Calculated properties

Cu3Si (Pmm2) | DFT (PBEsol) | a-axis lattice constant: 2.641 Å | b: 4.028 Å | unit-cell edge length c: 4.370 Å | D_calc: 7.815 g/cm3 | ⟨dNN⟩: 2.490 Å
BaCuAlSi2 (I-4m2) | DFT (PBEsol) | bulk modulus: 79 GPa
Sn2Ge2SSe3 (No. 160) | DFT (r2SCAN) | formation energy: -0.3 eV/atom
Fr2PIBr4 (No. 107) | DFT (r2SCAN) | static dielectric constant κ: 9
Ag2CuSbS4 (No. 121) | DFT (r2SCAN) | atomic volume: 22 Å3/atom
K2RbSc3Te6 (No. 8) | DFT (PBEsol) (remark: doubtful) | static dielectric constant κ: 17
RbPbIrH6 (P3m1) | DFT (PBEsol) | static dielectric constant κ: 21
CsCl-type IrAl, uniaxial [001] strain of -0.75% | r2SCAN-L | calculated energy gap: 0.0 eV
LaSc2Ga3 (No. 123) | DFT (PBEsol) | N(E) within ~0.4 eV of EF: 0.587 states/eV per atom | maximum phonon frequency at Γ (simulation cell): 256.1 cm⁻¹
Co4Ni5 (No. 139) | PBEsol+DMFT | maximum long-time d-shell magnetic moment in the paramagnetic phase: 1.036 Bohr magnetons | max. instantaneous d moment: 1.677 Bohr magnetons | mass enhancement factor: 2.492
Hf3Ga (No. 223) | DFT (PBEsol) | atomic volume: 19 Å3/atom
Pb4SiGe3 (P3m1), -2.25% biaxial strain in the (10-10) plane | optB88-vdW | atomic volume: 32 Å3/atom
BaFeO3 (Pm-3m) | PBEsol+SOC | net magnetic moment μ: 0.7 μB/atom; vs observed: saturation moment per atom 0.7 μB (cubic perovskite, powder, in a saturating field, magnetisation)
ZrMoS4 (Cm) | optB86b-vdW | formation energy: -1.2 eV/atom
NaRbSe (P4/nmm) | DFT (PBEsol) | calculated lowest direct band-gap energy E_dir: 1.423 eV
D03 Cu3Al, +2% strain along [001], no Poisson relaxation | DFT (PBEsol) | lowest zone-centre optic mode frequency (negative when imaginary): 152.1 cm⁻¹
Mg2CdZn2S5 (No. 119) | DFT (PBEsol) | atomic volume: 22 Å3/atom
HfSe (No. 194) | DFT (LDA) | atomic volume: 18 Å3/atom
Cu2GaAlS4 (I-42m) | DFT (r2SCAN) (remark: doubtful: two programs disagree under PBEsol) | lattice thermal conductivity perpendicular to the c axis at 300 K: 9.248 W/mK
Ta3W4Mo (Pmm2) | DFT (PBEsol) (remark: without LO-TO splitting) | ω_max(Γ): 252 cm⁻¹
ZrPtZnIn (No. 216) | DFT (r2SCAN) | D_calc: 10.83 g/cm3 | ⟨dNN⟩: 2.854 Å | a-axis lattice constant: 6.590 Å | ⟨d⟩ from the Pt site to its 8 NNs: 2.854 Å
Ca2Pt2Cd (No. 71) | TPSS | calculated energy gap: 0.0 eV
CuSn2GaO4 (No. 12) | DFT (PBEsol) | polycrystalline shear wave velocity: 2.572 km s⁻¹ | elastic Debye temperature θD: 354.1 K
Na2CuAsSe4 (I-42m) | HISS | CBM effective mass: 0.47 mₑ
Al4N3P (No. 8), +0.75% shear deformation between [010] and [100] | hybrid DFT (HSE06) | lowest zone-centre optic mode frequency (negative when imaginary): 156.1 cm⁻¹
anti-CdI2-type dititanium oxide (No. 164), +2% strain along [1-100], no Poisson relaxation | DFT (LDA) | N(E) within ~0.2 eV of EF: 0.365 states/eV per atom | average Fermi velocity: 3.713 10⁵ m/s | E_strained − E_unstrained: 5.227 meV atom⁻¹ | uniaxial stress (+ tensile, − compressive): 6.990 GPa
VFe2ScN (No. 123) | hybrid DFT (HSE06) (remark: doubtful) | formation energy: -0.3 eV/atom
Hf6TaNbAl4 (No. 12) | vdW-DF-cx | calculated energy gap: 0.0 eV
Li2MgH4 (No. 139) | DFT (r2SCAN) | lowest zone-centre optic mode frequency (negative when imaginary): -317.2 cm⁻¹ | relative permittivity εr (electronic contribution, averaged over directions): 3.382 | polarization-averaged long-wavelength refractive index: 1.839 | refractive index difference ne − no: -0.105
In4AsPBi2 (No. 82), (001)-plane biaxial strain: +0.75% | PET-MAD-S 1.6 (machine-learned potential) | lowest zone-centre optic mode frequency (negative when imaginary): 36.98 cm⁻¹
Ge3Si4 (No. 160) | PET-OMat-S (machine-learned potential) | atomic volume: 22 Å3/atom
NaCuC2 (No. 123), uniaxial [100] strain of +1% | DFT (PBEsol) (remark: doubtful) | relative permittivity εr (electronic contribution, averaged over directions): 4.856 | polarization-averaged long-wavelength refractive index: 2.204